Calculated properties

r2SCAN run on CoZn3 (space group Pm-3m, #221) finished: largest atomic moment = 1.52 μB, magnetisation = 0.00 T, size of the spin polarisation at Fermi level = 0.0 %, lead of parallel spins over the best other order = -8.9 meV per magnetic atom
PBE run on LiMn2F6 (space group P21/c, #14) finished: largest atomic moment = 3.71 μB, magnetisation = 0.97 T, size of the spin polarisation at Fermi level = 100 %, lead of parallel spins over the best other order = 2 meV per magnetic atom
r2SCAN run on Ba2PaPuO6 (space group Fm-3m, #225) finished: largest atomic moment = 4.26 μB, magnetisation = 0.00 T, lead of parallel spins over the best other order = -1 meV per magnetic atom
r2SCAN+U run on Cd3FeO5 (space group P1) finished: largest atomic moment = 3.25 μB, magnetisation = 0.38 T, lead of parallel spins over the best other order = 4 meV per magnetic atom
r2SCAN+U run on CuCrF6 (space group P-31c, #163) finished: largest atomic moment = 2.18 μB, magnetisation = 0.14 T
r2SCAN run on Ta2CrCAs (space group Cmcm, #63) finished: largest atomic moment = 2.16 μB, magnetisation = 0.00 T, size of the spin polarisation at Fermi level = 0.0 %, lead of parallel spins over the best other order = -85 meV per magnetic atom
r2SCAN run on CuPtO2 (space group I4122, #98) finished: largest atomic moment = 0.59 μB, magnetisation = 0.00 T, lead of parallel spins over the best other order = -21.2 meV per magnetic atom
r2SCAN run on EuAlHO2 (space group P4/mmm) finished: largest atomic moment = 6.78 μB, magnetisation = 1.56 T, size of the spin polarisation at Fermi level = 100 %, lead of parallel spins over the best other order = 8 meV per magnetic atom
r2SCAN run on B2 TmIr (remark: 4f moments left out) finished: largest atomic moment = 0.18 μB, magnetisation = 0.00 T, size of the spin polarisation at Fermi level = 0.0 %, lead of parallel spins over the best other order = -3 meV per magnetic atom
r2SCAN run on Zr8B3 (space group I4/mmm, #139) finished: largest atomic moment = 0.26 μB, magnetisation = 0.20 T, size of the spin polarisation at Fermi level = 27 %, lead of parallel spins over the best other order = 21 meV per magnetic atom
r2SCAN+U+rVV10 run on iron(III) oxide bromide (FeOBr) (space group Pmmn, #59) finished: largest atomic moment = 3.85 μB, magnetisation = 0.00 T, lead of parallel spins over the best other order = -107 meV per magnetic atom
r2SCAN run on HfTaCo4 (space group F-43m) finished: largest atomic moment = 1.40 μB, magnetisation = 0.71 T, size of the spin polarisation at Fermi level = 43 %
LDA run on UPS (space group P4/nmm, #129) (remark: the magnetic order is undecided) finished: largest atomic moment = 1.43 μB, magnetisation = 0.00 T, size of the spin polarisation at Fermi level = 0.0 %, lead of parallel spins over the best other order = -1 meV per magnetic atom [observed: ordered moment = 1.6 μB (ZrSiS type, for U), saturation moment per atom = 0.3433 μB (single crystal, 20 K, vibrating-sample magnetometry)]
PBE run on CrNbVO6 (space group P312, #149) finished: largest atomic moment = 2.43 μB, magnetisation = 0.49 T, size of the spin polarisation at Fermi level = 100 %, lead of parallel spins over the best other order = 42 meV per magnetic atom
r2SCAN+U run on KCoO2 (space group I-4, #82) finished: largest atomic moment = 2.75 μB, magnetisation = 0.00 T, lead of parallel spins over the best other order = -250 meV per magnetic atom
r2SCAN+U run on CuFeOF3 (space group C2/m, #12) finished: largest atomic moment = 3.92 μB, magnetisation = 0.69 T, lead of parallel spins over the best other order = -22 meV per magnetic atom
PBE run on GdCuZn (space group Pnma, #62) finished: largest atomic moment = 6.98 μB, magnetisation = 0.00 T, size of the spin polarisation at Fermi level = 0.0 %, lead of parallel spins over the best other order = -11 meV per magnetic atom
r2SCAN+rVV10 run on copper nickel tin selenide (Cu2NiSnSe4) (space group C2, #5) finished: largest atomic moment = 1.16 μB, magnetisation = 0.00 T, size of the spin polarisation at Fermi level = 0.0 %, lead of parallel spins over the best other order = -51 meV per magnetic atom
PBE run on ThUHg6 (space group P-3m1, #164) finished: largest atomic moment = 2.62 μB, magnetisation = 0.00 T, size of the spin polarisation at Fermi level = 0.0 %, lead of parallel spins over the best other order = -36 meV per magnetic atom
r2SCAN run on Na3NiO3 (space group Cmc21, #36) finished: largest atomic moment = 1.73 μB, magnetisation = 0.00 T, lead of parallel spins over the best other order = -99 meV per magnetic atom
r2SCAN+U+rVV10 run on MnSnI4 (space group C2/m, #12) finished: largest atomic moment = 4.64 μB, magnetisation = 0.00 T, lead of parallel spins over the best other order = -1 meV per magnetic atom
r2SCAN run on Mn3AsN (space group P-4m2, #115) finished: largest atomic moment = 3.73 μB, magnetisation = 0.00 T, size of the spin polarisation at Fermi level = 0.0 %, lead of parallel spins over the best other order = -367 meV per magnetic atom
r2SCAN+U run on FeIBr (space group Cm, #8) finished: largest atomic moment = 3.64 μB, magnetisation = 0.00 T, lead of parallel spins over the best other order = -1 meV per magnetic atom
r2SCAN+U run on Cs3NiCl5 (space group C2/m) finished: largest atomic moment = 1.66 μB, magnetisation = 0.00 T, lead of parallel spins over the best other order = -7 meV per magnetic atom